Calculated properties

compound & symmetry & case & functional & volume [Å³/atom] & observed \\
\hline
PbSi$_{7}$C$_{5}$Ge$_{3}$ & Pm & - & LDA & 14 & - \\
ScB3N4 & P-6m2 & - & PBE+D3(BJ) & 11 & - \\
rutile TiO$_{2}$ & - & -1% biaxial strain in the (001) plane & r²SCAN & 10 & unstrained TiO2 (P42/mnm): volume 10.38 Å³/atom (diffraction) \\
LaBiFe$_{2}$O$_{6}$ & R32 & -2.4% biaxial strain in the (0001) plane & PBEsol & 11 & - \\